We ran LDA on Ca2O7V2 in C2/m, monoclinic (remark: doubtful: it includes the strain energy of another functional's geometry) and found that its ΔEf is -3.08 eV atom⁻¹. Experimentally, Ca2O7V2 (P-1) has a formation enthalpy of -3083 kJ/mol (298 K, Kubaschewski's thermochemical tables).
We ran PET-OMAD-S (machine-learned potential) on Rb2SSb2Se2Te in P1, triclinic and found that its G_VRH is 5.97 GPa, its E_VRH is 15.56 GPa, its frequency of the highest optical mode at Γ in the computed cell is 315.3 cm⁻¹, its polycrystalline Poisson's ratio ν (Hill average) is 0.303, its polycrystalline P-wave velocity is 2.244 km/s and its S-wave velocity of the polycrystalline material is 1.193 km/s.
When FeHfIrZn in F-43m, cubic is calculated with MACE-MPA-0 (machine-learned potential) (remark: without LO-TO splitting), the highest-frequency Γ mode without LO–TO splitting is 178 cm⁻¹.
When Ag2PdPt5 in Amm2, orthorhombic is calculated with AM05, the V/N is 15.2 Å^3/atom.
When K2SrSnS4 in I-42m is calculated with PBEsol, the conduction-band effective mass is 0.36 mₑ.
We ran r2SCAN on TiAgAu in I4mm (on the lattice of TiPtAu) and found that its net spin moment is 0.22 μB/atom.
We ran HSE06 on KSeTeY in R3m, rhombohedral and found that its calculated band gap is 2.16 eV.
When PdZn5 in P2/m, monoclinic is calculated with HSE06, the V/N is 14.4 Å^3/atom.
When Nb4Ta in R-3m, rhombohedral (same cell size and shape as TaMo4) is calculated with HSE06, the lowest zone-center optical phonon frequency (negative if imaginary) is 132.6 cm⁻¹.
When CaMgSi in F-43m, cubic is calculated with r2SCAN, the ΔEf is -0.41 eV atom⁻¹.
When CuO3Sr2 in Immm, orthorhombic (biaxially strained by -1.2% in the (001) plane) is calculated with HSE06, the V/N is 14.3 Å^3/atom. When unstrained CuO3Sr2 (Immm) is measured, the volume is 14.54 Å³/atom (diffraction).
We ran HISS on Co3NiRh2Ti2 in Fmmm, orthorhombic (-1.2% strain applied along the [001] axis) and found that its average DOS within approximately ±0.2 eV of the Fermi level is 0.260 states/eV per atom, its strain energy per atom is 1.539 meV/atom and its uniaxial tensile stress (negative in compression) is -3.023 GPa.
We ran PBEsol on AlAs3Ga7N5 in P3m1, trigonal (-4.5% (0001) biaxial strain, out-of-plane dimension fixed) and found that its average DOS within approximately ±0.4 eV of the Fermi level is 0.110 states/eV per atom, its strain energy per atom is 57.79 meV/atom and its mean in-plane stress σ∥ (positive = tensile) is -15.19 GPa.
We ran rSCAN on AgCuPtZn in P4mm, tetragonal and found that its ΔEf is -0.18 eV atom⁻¹.
We ran rVV10 on Ga2PtS4 in C2/m, monoclinic and found that its avg. NN distance at the Pt site (6 neighbors) is 2.506 Å.
When Pb4SSe4Zn in R3m, rhombohedral is calculated with SCAN+rVV10, the conduction-band effective mass is 0.82 mₑ.
We ran PBEsol on B11 AuTi in P4/nmm, tetragonal (+0.8% strain applied along the [001] axis) and found that its V/N is 16.5 Å^3/atom. In experiments on unstrained AuTi (Pm-3m), the volume is 17.23 Å³/atom (diffraction).
When La3LuLi4O4 in I4mm is calculated with r2SCAN, the density is 3.973 g/cm^3, the average nearest-neighbor distance is 2.504 Å, the lattice parameter a is 5.745 Å, the length of lattice vector c is 17.31 Å and the avg. NN distance at the Li site (5 neighbors) is 3.132 Å.
We ran SevenNet-l3i5 (machine-learned potential) on Mo3Ta2W in Cmm2, orthorhombic (remark: without LO-TO splitting) and found that its highest-frequency Γ mode without LO–TO splitting is 216 cm⁻¹.
When CoCrN2 in P63mc is calculated with PBEsol, the calculated band gap is 0.00 eV.
When Y3PdCu2 in P4/mmm is calculated with HSE06, the V/N is 21.4 Å^3/atom.
When CdS2SeTeZn3 in Pmm2, orthorhombic is calculated with r2SCAN (remark: doubtful), the direction-averaged optical dielectric constant is 6.357 and the polarization-averaged long-wavelength refractive index is 2.521.
We ran MACE-MPA-0 (machine-learned potential) on PdTa5 in Cmmm, orthorhombic and found that its B0 is 209 GPa.
We ran SevenNet-0 (machine-learned potential) on Ga3PtSi2Y3 in P-62m, hexagonal and found that its lowest zone-center optical phonon frequency (negative if imaginary) is 51.82 cm⁻¹.